We ran r2SCAN+rVV10 on TlPaO3 (Pm-3m) (face: (0 0 1)) and found that its E$_{surf}$ of the energetically most favourable (001) termination is 0.99 J m⁻².
We ran r²SCAN on the Rh$_{2}$SnAs (011) surface (P2$_{1}$/m) (remark: on (011), nearest to Rh) and found that its energy barrier for dissociating gaseous H$_{2}$ on the surface (r²SCAN) is 0.04 eV.
We ran r²SCAN on the Sc$_{3}$Ti$_{2}$Ge$_{3}$ (0001) surface (P6$_{3}$/mcm) and found that its E$_{surf}$ is 1.51 J m⁻².
When Cu$_{4}$BeSi$_{2}$S$_{7}$ (Cc) is calculated with HSE06, the net magnetic moment μ is 0.00 μB/atom.
We ran r²SCAN on Zr$_{2}$Ni$_{7}$ (C2/m) and found that its D$_{calc}$ is 8.67 g/cc, its formation energy with respect to competing phases is -6 meV per atom, its cohesive energy is 5.29 eV/atom and its N(E$_{F}$) is 0.79 per eV per atom.
We ran r²SCAN on Ag$_{7}$ZnGa$_{7}$MoTe$_{4}$S$_{12}$ (P1) and found that its net magnetic moment μ is 0.00 μB/atom.
We ran r²SCAN on L10 NiPt (P4/mmm) and found that its maximum local magnetic moment is 0.97 Bohr magnetons, its magnetic polarization J is 0.57 T, its magnitude of the spin polarisation P at the Fermi energy is 61 % and its min(E$_{non}$-FM) − E$_{FM}$ is 37 meV per magnetic atom. Experimentally, Ni0.5Pt0.5 (alloy, Fm-3m) has an ordered moment of 0.28 μB (for Ni, magnetic diffuse neutron scattering). Experimentally, NiPt (disordered, Fm-3m) has a saturation moment per atom of 0.25 μB (disordered, vibrating sample magnetometer).
We ran r²SCAN on LiGdCu8Mg2Si4Te4Se12 (Pm) and found that its enthalpy of formation is -0.59 eV/atom.
When the orthorhombic LaGaO$_{3}$ (100) surface (Pnma) is calculated with r²SCAN, the E$_{surf}$ is 1.35 J m⁻².
When the ordered Ga$_{0.5}$Al$_{1.5}$Te$_{3}$ (110) surface (P1) is calculated with r2SCAN+rVV10, the E$_{surf}$ is 0.51 J m⁻².
When Na20Ag4PbGe7Se28 (P1) is calculated with HSEsol, the enthalpy of formation is -0.82 eV/atom.
When the (010) surface of Mn5GaN2 (Cmmm) is calculated with r²SCAN, the E$_{surf}$ is 1.07 J m⁻².
When Tl$_{2}$WO$_{6}$ (Pbcn) is calculated with r²SCAN, the surface oxygen vacancy formation energy is -0.39 eV.
When tetragonal scheelite BiVO4 (I41/a) is calculated with HSE06, the calculated energy band gap is 3.29 eV.
We ran r2SCAN+rVV10 on GeS2 (Pm) and found that its D$_{calc}$ is 3.41 g/cc, its formation energy with respect to competing phases is 61 meV per atom and its cohesive energy is 3.74 eV/atom. Measurements on GeS2 (orthorhombic, Fdd2) find a density of 2.94 g/cm³ (single crystal). Measurements on GeS2 (phase not stated) find a cohesive energy of 3.63 eV per atom (heats of formation).
When the (110) surface of Ir2Be2Zn (I4/mmm) is calculated with r²SCAN, the non-dissociative CH$_{4}$ adsorption energy with the r2SCAN functional is -0.10 eV.
We ran HSE06 on YIrO3 (Pnma) and found that its enthalpy of formation is -2.19 eV/atom.
We ran r²SCAN on Sr$_{8}$Al$_{12}$SnO$_{24}$ (Pm$\bar{3}$m) and found that its net magnetic moment μ is 0.00 μB/atom.
When the BaCO$_{3}$ (10$\bar{1}$4) surface (R$\bar{3}$c) is calculated with r2SCAN+rVV10, the E$_{surf}$ is 0.25 J m⁻².
When the spinel Y$_{2}$ZnSe$_{4}$ (310) surface is calculated with r2SCAN+rVV10, the E$_{surf}$ is 0.74 J m⁻².
We ran r2SCAN+rVV10 on Mg$_{3}$SiTe (R$\bar{3}$m) and found that its D$_{calc}$ is 2.95 g/cc, its formation energy with respect to competing phases is 36 meV per atom and its cohesive energy is 3.05 eV/atom.
When CrRuCl$_{6}$ (R3) is calculated with r2SCAN+U+rVV10, the area-normalized exfoliation energy is 13.6 meV Å⁻².
When WSi$_{2}$ (Cccm) is calculated with r²SCAN, the D$_{calc}$ is 9.93 g/cc, the formation energy with respect to competing phases is 41 meV per atom, the cohesive energy is 6.04 eV/atom and the N(E$_{F}$) is 0.03 per eV per atom. Experimentally, WSi2 (tetragonal, I4/mmm) has a density of 9.87 g/cm³ (theoretical density).
When Ca$_{8}$MgCd$_{3}$As$_{4}$Te$_{6}$ (P3m1) is calculated with HSE06, the calculated energy band gap is 1.48 eV.
We ran r²SCAN on Ag$_{3}$Mg$_{2}$AsO$_{6}$ (P3$_{1}$12) and found that its net magnetic moment μ is 0.00 μB/atom.
We ran r²SCAN on Ba$_{2}$CdAs$_{2}$ (Pnma) and found that its compression modulus is 33 GPa.
When Ba$_{2}$FeS$_{4}$ (Pnma) is calculated with HSE06, the calculated energy band gap is 0.00 eV.
When K7AsS2 (Pnma) is calculated with HSE06+D3, the calculated energy band gap is 1.52 eV.
We ran r²SCAN on Mg4Ti3N6 (R-3m) and found that its V/N is 10.6 Å³ per atom.
When In$_{32}$Sb$_{2}$Te$_{15}$S$_{31}$ (Pmm2) is calculated with HSEsol, the calculated band gap with SOC is 1.92 eV, the D$_{calc}$ is 4.50 g/cc and the formation energy with respect to competing phases is 48 meV per atom.
We ran r²SCAN on SrHgO$_{2}$ (R$\bar{3}$m) and found that its compression modulus is 63 GPa.
When KGdSnO$_{4}$ (P$\bar{4}$2$_{1}$m) is calculated with HSE06, the calculated energy band gap is 3.77 eV.